As measured, SbO(PO4) (C2/c) has a volume of 12.35 Å³/atom (diffraction). With r2SCAN+rVV10, we obtain for SbO(PO₄) [C2/c] an atomic volume of 12 A^3/atom.
Calculations on zinc-doped GaAs with a dopant concentration of 10^20.21 cm⁻³, annealed at 475 °C after growth at 1000 °C, an anion share of 0.7 and a hydrogen partial pressure of 10^−1 bar with VASP (PBEsol with hybrid band edges) yield a log₁₀ of the hole density in cm⁻³ of 20.16, an acceptor ionisation energy of 0.0223 eV, a log10 of the compensating charge concentration in cm⁻³ of 19 and a supersaturation Δμ of -0.111 eV.
With r2SCAN, we obtain for LaNiSi [I4₁md] a theoretical density of 6.11 g cm⁻³, an energy relative to competing phases of 26 meV atom⁻¹, a cohesive energy of 5.15 eV per atom and a density of states at the Fermi level of 0.81 per eV per atom.
Calculations on La₂Ir₂Al [C2/c] with r2SCAN yield an atomic volume of 22 A^3/atom.
Measurements on ThOSe (P4/nmm) find a density of 9.61 g/cm³ (PbFCl type, directly measured density). With r2SCAN, we obtain for ThOSe [P4/nmm] a theoretical density of 9.42 g cm⁻³, an energy relative to competing phases of -98 meV atom⁻¹ and a cohesive energy of 6.99 eV per atom.
With r2SCAN, we obtain for the Si(001) surface with 1 added Cl and 2 added Ge (configuration 399624) an energy referenced to the starting point of -1.76 eV.
Measurements on NiSe2 (Pa-3) find a volume of 17.67 Å³/atom (diffraction). With r2SCAN+rVV10, we obtain for NiSe₂ [P1̄] an atomic volume of 19 A^3/atom.
Calculations on a (0001)-oriented surface of Na₂PbF₆ [R3̄] with r2SCAN+rVV10 yield a semilocal ionisation potential IP = E_vac − EV of 9.96 eV and an electron affinity (semilocal DFT) of 5.97 eV.
Calculations on CuBr–CuI mixed crystal with 30% CuI and Li impurities at a density of 10^15 cm⁻³ (growth conditions: 200 °C, anion share 1) with HSE (33% exact exchange) defect energies in mass action (remark: an upper limit) yield a log10 of the compensating charge concentration in cm⁻³ of 12.
With our DFT code (r2SCAN), we obtain for InAs–GaAs mixed crystal with 47% GaAs and Zn impurities at a density of 10^18.1 cm⁻³ (growth conditions: 600 °C, anion share 0.55) a log₁₀ of the hole density in cm⁻³ of 18.05, an acceptor ionisation energy of 0.0188 eV and a supersaturation Δμ of -0.695 eV.
With VASP (PBE), we obtain for TiC/HfO₂ (2.2 nm)/SiO₂ (0.4 nm) gate stack with 3 vacancies in the oxygen plane, 4 vacancies in the contact plane and 1 N plus 2 O in the second plane a threshold voltage of -0.338 V, a 2D carrier density in the channel of 20.9 10¹²/cm² and an EWF of 3.86 eV.
Calculations on 3C-SiC, doped with 10^16.5 cm⁻³ Ga, grown at 2200 °C with anion share 1 with our DFT code (r2SCAN) yield a log₁₀ of the hole density in cm⁻³ of 16.46, an acceptor ionisation energy of 0.123 eV and a supersaturation Δμ of -1.89 eV.
With r2SCAN+U, we obtain for MnV₂O₇ [C2/m] a ΔEf of -2.1 eV per atom.
Calculations on RhIr₃ [Pm3̄m] with r2SCAN yield an atomic volume of 14 A^3/atom.
Calculations on UTaO₅F [P2₁/m] with HSE06 yield a calculated minimum vertical gap between the valence and conduction bands of 3.72 eV.
Calculations on CsPd₂Pb₂ [I4/mmm] with r2SCAN yield an atomic volume of 31 A^3/atom.
Calculations on TiNb7B8S8 [R3m] with r2SCAN yield an atomic volume of 14 A^3/atom.
Calculations on half-Heusler ZrIrAs [F-43m] with HSE06 yield a calculated minimum vertical gap between the valence and conduction bands of 1.13 eV.
Calculations on the (110) surface of NbP [I41md] with r2SCAN yield a surface energy σ of 2.3 J/m2.
Calculations on Sr2CrNpO6 [I4/m] with r2SCAN+U yield a magnetic moment per atom of 0.0 μB per atom.
With PBE0, we obtain for ordered Cs₀.₅Rb₀.₅ScO₂ [Pmma] a PBE0 band gap of 4.83 eV.
Calculations on LaFe₂Ge₂ [I4/mmm] with r2SCAN yield a magnetic moment per atom of 1.1 μB per atom.
Calculations on a (110)-oriented surface of β-MgSO₄ with r2SCAN yield a surface energy σ of 0.7 J/m2.
Calculations on K3InV2O8 [P-3m1] with r2SCAN yield an atomic volume of 15 A^3/atom.